PBEsol predicts that InGaPAs (space group R3m) has a lowest ω_opt(Γ) (< 0 if imaginary) of 54.07 cm-1.
PBEsol predicts that CsSb2Se4 (space group P-1, No. 2) (+3% equibiaxial strain in (001)) has a lattice parameter a of 6.652 angstrom, a unit cell dimension b of 7.303 angstrom, a lattice constant c of 9.433 angstrom, a theoretical density of 5.312 g/cc, a ⟨dNN⟩ of 2.720 angstrom and a distance from cesium to the closest atom in its first coordination shell of 3.591 angstrom.
SevenNet-l3i5 (machine-learned potential) predicts that AsCa3P (space group Pmm2, No. 25) has a V/N of 33 Å^3/atom.
PBE predicts that SiO2 (silica) (space group P6322, No. 182) (external pressure of 4 GPa) (remark: doubtful) has a lowest ω_opt(Γ) (< 0 if imaginary) of -54.38 cm-1.
PET-OMAD-S (machine-learned potential) predicts that Cd2Hg2S3Se (space group P3m1, No. 156) (remark: without LO-TO splitting) has a maximum zone-center phonon frequency (no LO-TO splitting) of 280 cm-1.
PET-OMat-S (machine-learned potential) predicts that CHf4In2N (space group P-3m1, No. 164) has a VRH shear modulus G of 80.44 GPa, a Hill Young's modulus EH of 200.8 GPa, a single-crystal elastic constant C11 of 243.9 GPa, a single-crystal elastic constant C12 of 68.70 GPa, a single-crystal elastic constant C13 of 86.96 GPa and a single-crystal elastic constant C33 of 223.9 GPa.
PBE predicts that Ag2BrCl3Na2 (space group Pmm2, No. 25) (+1.6% equibiaxial strain in (001)) has a lattice parameter a of 4.131 angstrom, a unit cell dimension b of 5.882 angstrom, a lattice constant c of 7.867 angstrom, a theoretical density of 3.892 g/cc, a ⟨dNN⟩ of 2.809 angstrom and a distance from sodium to the closest atom in its first coordination shell of 2.784 angstrom.
LDA gives Si3Sn (space group P3m1, No. 156) a single-crystal elastic constant C44 of 39.89 GPa, a VRH Poisson's ratio of 0.243, a hardness (Vickers, empirical estimate) of 7.303 GPa, a vL (polycrystal) of 6.177 km/s, a shear sound speed (polycrystalline) of 3.599 km/s and a Debye temperature ΘD from the average sound velocity of 420.6 K.
PBEsol predicts that Ni2PdSn (space group Fm-3m, No. 225) has a lowest ω_opt(Γ) (< 0 if imaginary) of 158.0 cm-1.
PBE gives AlInN2 (space group R-3m, No. 166) (remark: doubtful: it includes the strain energy of another functional's geometry) an enthalpy of formation of -0.3 eV atom⁻¹.
PBEsol predicts that an atomically thin sheet of O3Sn2Zn (+4% in-plane biaxial strain) has a VBM depth below vacuum of 5.0 eV.
r²SCAN+D3(BJ) predicts that Ga3InTe4 (space group P3m1, No. 156) (remark: doubtful: it includes the strain energy of another functional's geometry) has an enthalpy of formation of -0.4 eV atom⁻¹.
GFN1-xTB (tight binding) predicts that an atomically thin sheet of S5TeW3 (+0.75% in-plane biaxial strain) has a theoretical min. direct gap of 2.021 eV.
PBEsol gives Au10CdSn (space group C2) (-0.75% biaxial strain in the (001) plane) a DOS within ~0.4 eV of EF of 0.305 states/eV per atom, an E_strained − E_unstrained of 1.016 meV/atom and an average of the two in-plane principal stresses (tension taken as positive) of -1.040 GPa.
PET-OMAD-S (machine-learned potential) predicts that Cl2CsNa (space group R-3m, No. 166) (+1.5% equibiaxial strain in (0001)) has a V/N of 31 Å^3/atom.
MACE-MPA-0 (machine-learned potential) gives PdSb (palladium antimonide) (space group Fm-3m, No. 225) a relative energy E_rel (reference: P63/mmc structure) of 195.4 meV/atom.
LDA predicts that Sn3PO4F3 (space group R3) has a V/N of 16 Å^3/atom. As measured, Sn3PO4F3 (R3) has a volume of 17.34 Å³/atom (diffraction).
PBE gives HfO2PbS (space group P4/mmm, No. 123) (external pressure of 6 GPa) (remark: without LO-TO splitting) a maximum zone-center phonon frequency (no LO-TO splitting) of 509 cm-1.
PET-OMAD-S (machine-learned potential) gives YSc2Al3N6 (space group C2/m) (-1% biaxial strain in the (001) plane) an E_strained − E_unstrained of 3.026 meV/atom and an average of the two in-plane principal stresses (tension taken as positive) of -4.757 GPa.
PBEsol predicts that an atomically thin sheet of SnTe2Zn (remark: doubtful) has an electron affinity χ of 4.7 eV.
PBEsol predicts that CdZnSSe (space group P3m1) (+3.6% uniaxial strain along [0001]) has a theoretical energy band gap of 0.4 eV. Experimentally, Cd0.5Zn0.5S0.5Se0.5 (wurtzite, P63mc) has a band gap of 2.43 eV (film, 300 K, optical transmission).
MACE-MPA-0 (machine-learned potential) gives ZrRuN2 (space group R-3m) an enthalpy of formation of -0.6 eV atom⁻¹.
PBE+D3(BJ) gives AlN4P3 (space group P-6m2, No. 187) a DOS within ~0.2 eV of EF of 0.259 states/eV per atom.
PBEsol gives C2VW (space group Pmm2, No. 25) a shear sound speed (polycrystalline) of 4.291 km/s and a Debye temperature ΘD from the average sound velocity of 665.2 K.